Calculated properties

| compound | space group | system | theory | remark | result | expt. |
|---|---|---|---|---|---|---|
| orthorhombic ordered Co3P0.5As1.5 | Cmc2_1 | - | PBE | - | lattice parameter along the a axis 3.478 Å; cell length b 11.89 Å; c lattice constant 11.91 Å | - |
| rhombohedral InBi3S3Se3 | R3m | -2% biaxial strain parallel to (001) | PBE+D3(BJ) | doubtful | average electron effective mass 0.17 mₑ | - |
| thiospinel Ir2CuS4 | Fd-3m | -1.5% biaxial strain parallel to (001) | PBE | doubtful | density of states within about 0.4 eV of the Fermi energy 0.498 states/eV per atom | - |
| face-centered cubic Co | - | - | r2SCAN | - | C12 175.3 GPa; C44 169.3 GPa; maximum local spin moment 1.962 μB; Poisson's ratio νH in the Hill approximation 0.281; polycrystalline longitudinal sound velocity 6.309 km/s; shear sound speed (polycrystalline) 3.482 km/s | C12 160 GPa (298 K), C44 92 GPa (298 K), Poisson's ratio 0.337 (β (fcc), 298 K); Co (P63/mmc): longitudinal speed of sound 5.73 km/s (polycrystal); Co (cubic close-packed (fcc), nanocrystalline, Fm-3m): ordered moment 1.8 μB (film, 21.6 nm, for Co, 300 K, SQUID magnetometry); Co (fcc + hcp): transverse speed of sound 2.98 km/s (polycrystal, cast, mixed 33% fcc and 67% hcp) |